Simulation summary

Task: estimate the rev-vdW-DF2 result for t-Se (+1% uniaxial strain parallel to [0001]).
Answer: volume 26 Å³ per atom
Measurements on unstrained Se (P3121) find a volume of 26.10 Å³/atom (diffraction).

Q: What does SOGGA give for LaTi2Si4 in I4/mmm?
A: The volume is 17 Å³ per atom.

Q: What does HSE06 hybrid DFT give for Sr4InGa5Si2 in Imm2?
A: The volume is 26 Å³ per atom.

Q: What does EAM (force field) give for Ti2Ag in I4/mmm (-1% uniaxial strain parallel to [100])?
A: The volume is 18 Å³ per atom.

Task: estimate the HSE06 hybrid DFT result for MgSnF6 in Fm-3m.
Answer: volume 15 Å³ per atom

Q: What does PET-MAD-S 1.6 (machine-learned potential) give for InScGaAl2N5 in Cm?
A: The volume is 12 Å³ per atom.

Q: What does DFT (PBEsol) give for L12 MgAl3?
A: The volume is 17 Å³ per atom.

Q: What does r2SCAN meta-GGA give for KNa2POS3 in Cm?
A: The volume is 22 Å³ per atom.